| Compound | Space group | System | Method | Remark | Result | experiment |
|---|---|---|---|---|---|---|
| C40 VSi₂ | P6₄22 | (0001) face, 8.4 Å film | BLYP | doubtful: it includes the strain energy of another functional's geometry | surface energy 1.44 J/m2 | - |
| ZrTiS₃Se | P3m1 | - | r2SCAN+D3(BJ) | - | lattice constant a 3.581 Å; lattice constant c 11.70 Å | - |
| Ge5Si3 | P3m1 | - | PBE | - | volume 22.3 Å³/atom | - |
| AgCu | R-3m | (11-20) face, 6.9 Å film | PBEsol | - | density of states within about 0.2 eV of the Fermi level 0.334 states/eV per atom | - |
| CoNi₃SiGe₃ | Pm | - | r2SCAN | - | density of states within about 0.4 eV of the Fermi level 0.316 states/eV per atom | - |
| FeCoB2 | Pmn21 | - | PET-OMat-S (machine-learned potential) | - | lowest optical phonon at the zone centre (negative if imaginary) 188.3 cm⁻¹ | - |
| rock-salt PbTe | Fm-3m | Pb-site Ag, 1 in 16 | PBEsol | doubtful: it includes the strain energy of another functional's geometry | substitution energy 1.34 eV | - |
| Cd2ZnSSe2 | Cm | - | HSE06 | - | calculated widest gap near the Fermi level 1.819 eV; calculated gap between filled and empty levels 1.819 eV | - |
| Heusler TiAlRu₂ | - | - | PBEsol | doubtful: the average over energy may be far from the value at the Fermi level itself, and can even change the other way | density of states within about 0.4 eV of the Fermi level 0.727 states/eV per atom | - |
| TiBr₄ | C2/c | Br-site S (1-fold site), 4.17% S | PBE+D3(BJ) | - | calculated widest gap near the Fermi level 0.988 eV; calculated gap between filled and empty levels 0.514 eV | - |
| hcp Ag | P63/mmc | - | PET-OMat-S (machine-learned potential) | - | volume 17.9 Å³/atom | volume = 17.81 Å³/atom (diffraction) |
| NaTaO₃ | R-3 | - | BLYP | - | volume 13.7 Å³/atom | NaTaO3 (Pnma): volume = 12.54 Å³/atom (diffraction) |
| AgCrTe₂ | P-3m1 | (11-20) face, 6.3 Å film | HSE06 | - | calculated band gap 0.00 eV | - |
| ellisite (Tl₃AsS₃) | R3m | - | PBE | - | volume 29.1 Å³/atom | volume = 26.41 Å³/atom (diffraction) |
| 4H-ZnS | P6₃mc | (10-10) face, 10.0 Å film | HSEsol | - | calculated smallest direct gap 2.948 eV | bulk ZnS (4H, P63mc): band gap = 3.85 eV |
| B2 RhAl | - | - | PBEsol | doubtful: it includes the strain energy of another functional's geometry | formation energy -1.07 eV/atom | formation enthalpy = -212.7 kJ/mol (powder, direct synthesis calorimetry) |